Crystal & Symmetry & observed & Method & Result \\
\hline
alpha-cristobalite SiO2 & P41212 & C11 = 59.4 GPa (single crystal, Brillouin scattering), C12 = 3.8 GPa (single crystal, Brillouin scattering), C13 = -4.4 GPa (Brillouin scattering), C33 = 42.4 GPa (Brillouin scattering), C44 = 67.2 GPa (Brillouin scattering), C66 = 25.7 GPa (single crystal, Brillouin scattering) & r²SCAN & 11 component of the elastic stiffness tensor in Voigt notation 57.4 GPa; 12 component of the elastic stiffness tensor in Voigt notation 4.5 GPa; 13 component of the elastic stiffness tensor in Voigt notation -8.8 GPa; 33 component of the elastic stiffness tensor in Voigt notation 46.7 GPa; 44 component of the elastic stiffness tensor in Voigt notation 75.1 GPa; 66 component of the elastic stiffness tensor in Voigt notation 27.8 GPa \\
Ca2GaRuO6 & P21/c & - & r²SCAN & Ru a-axis RMS displacement at 298 K 0.052 Å; rms displacement u$_{rms}$ of Ru along [010] at T = 298 K 0.051 Å; square root of the c-axis mean-square displacement (MSD) of Ru at 298 K 0.052 Å; O a-axis RMS displacement at 298 K 0.077 Å; rms displacement u$_{rms}$ of O along [010] at T = 298 K 0.078 Å; square root of the c-axis mean-square displacement (MSD) of O at 298 K 0.078 Å \\
Ti2WO6 & C2/m & - & r2SCAN+U and HSE06 & ε$_{s}$ 58.8 \\
GdRu$_{2}$Si$_{2}$ & I4/mmm, #139 & - & PBEsol & current-weighted average electron MFP ⟨ℓ⟩ at 300 K 8.7 nm; spin polarisation of the current towards the majority spin 22 % \\